First-principles data

AlB3P4 in P-6m2, no. 187 | LDA | formation energy: 0.4 eV per atom
Ba2RuTaO6 in Fm-3m | MACE-MPA-0 (machine-learned potential) | min. optical phonon freq. at Γ (imag. as negative): 116.0 cm-1
ordered Cd0.5Zn0.5GeO3 in R3, no. 146 | GW (G₀W₀@PBE) | theoretical min. direct gap: 3.683 eV
Mg2CdZn3Se6 in P3m1, no. 156 | mBJ | average electron effective mass: 0.23 m0
In2AlGaSe6 in P1 | MACE-MPA-0 (machine-learned potential) | formation energy: -0.6 eV per atom
ordered Zr0.5Ti0.5N in P4/mmm, no. 123 | PBE | D(E) averaged from about 0.2 eV below to about 0.2 eV above EF: 0.426 states/eV per atom | mean magnitude of the group velocity on the Fermi surface: 7.180 10⁵ m/s | total-energy difference E − E_C2/m: 23.79 meV per atom
LiAuSb in P4/nmm, -3% biaxial strain in the (100) plane, other dimensions held | r2SCAN | D(E) averaged from about 0.2 eV below to about 0.2 eV above EF: 0.447 states/eV per atom | energy relative to the unstrained structure: 13.96 meV per atom | mean in-plane stress (negative in compression): -3.356 GPa
KCrAs2S7 in C2, no. 5, +1.6% biaxial strain parallel to (001) | PBE | net magnetization: 0.3 μB per atom
In4GaAl2P7 in R3m, no. 160, under uniaxial strain of -1% in the [0001] direction | MACE-MPA-0+D3(BJ) (machine-learned potential) | V/N: 23 A^3/atom
4H-germanium, (10-10) plane strained biaxially by +3%, remaining dimensions unchanged | GFN1-xTB (tight binding) | energy relative to the unstrained structure: 20.15 meV per atom | mean in-plane stress (negative in compression): 4.057 GPa
TiVC2 in R-3m, no. 166 | PET-OMAD-S (machine-learned potential) | V/N: 9 A^3/atom
W2Se3Te, sheet | PBEsol (remark: doubtful) | electron affinity (EA): 3.4 eV
PdTa2S3Se3, atomically thin sheet, uniaxially strained in-plane by +1.2%, normal to a shortest lattice vector | PBE | in-plane transverse strain: -0.182 %
Au3In4Sn2 in P3m1, no. 156 | r2SCAN | formation energy: -0.2 eV per atom
Y6NiI10 in P-1, no. 2, under uniaxial strain of +1.5% in the [001] direction | PBEsol | energy relative to the unstrained structure: 0.994 meV per atom | applied uniaxial stress (σ > 0 for tension): 0.601 GPa
wurtzite magnesium oxide, cell parameters taken from ZnO | PBEsol (remark: without LO-TO splitting) | maximum zone-center phonon frequency (no LO-TO splitting): 532 cm-1 [observed: unstrained MgO (rocksalt, Fm-3m): highest zone-centre phonon = 396 cm⁻¹ (single crystal, 300 K, infrared spectroscopic ellipsometry)]